Calculated properties

At the PET-OMat-S (machine-learned potential) level, Ag4CuPd5 (P4/mmm, no. 123) shows a lowest optical phonon at the zone centre (negative if imaginary) of 39.48 cm⁻¹. According to r²SCAN+D3(BJ), C6H3I2NO3 (P-1, no. 2) has a volume of 14 Å³ per atom. Experimentally, it has a volume of 14.42 Å³/atom (120 K, diffraction). At the HSE level, N3ScTi2 (P-3m1, no. 164) shows a calculated band gap of 0.0 eV. At the HISS level, GeMg3Sc2 (Pm, no. 6) shows a density of states within about 0.2 eV of the Fermi level of 0.633 states/eV per atom.